First-principles data

Crystal; Symmetry; Theory; Mean atomic volume [Å³/atom]; measured
Fr₂ZrCdPo₄; C2; r2SCAN+rVV10; 45.7; -
MgS2; R-3m; HSEsol; 20.1; -
CdI2-type SiS₂; -; r2SCAN+rVV10; 18.3; SiS2 (I-42d): volume = 21.34 Å³/atom (diffraction)
CsCoCl3; P63/mmc; r2SCAN+rVV10; 26.2; volume = 27.09 Å³/atom (diffraction)
NaAlS2; R-3m; r2SCAN+rVV10; 17.7; -
RbTlMnF5; Pmmm; r2SCAN+U; 18.8; -
HfMoB₄; P6/mmm; r²SCAN; 9.3; -
RbTaCl6; C2/c; rev-vdW-DF2; 27.1; -